[AM05] KCdSb in P4/nmm, -1.5% uniaxial strain along [110]: V/N = 31.6 Å^3/atom
[PBE+D3(BJ)] AlB3P4 in Imm2: V/N = 17.0 Å^3/atom
[LDA] ReSTe in P6_3mc: V/N = 19.4 Å^3/atom [measured: ReSTe (F-43m): volume 21.11 Å³/atom (296 K, diffraction)]
[AM05] epsilon-CoSi: V/N = 10.5 Å^3/atom
[PET-OMat-S (machine-learned potential)] RuCo2NiSi8 in R3m: V/N = 13.5 Å^3/atom
[r²SCAN] ZrSi3Ge4 in Cm: V/N = 18.7 Å^3/atom
[SevenNet-l3i5 (machine-learned potential)] MgCoO2 in R-3m, at 4 GPa: V/N = 9.4 Å^3/atom
[PET-MAD-S 1.6 (machine-learned potential)] η-AuSn4 in Ccce: V/N = 25.6 Å^3/atom [measured: AuSn4 (Aea2): volume 24.84 Å³/atom (diffraction)]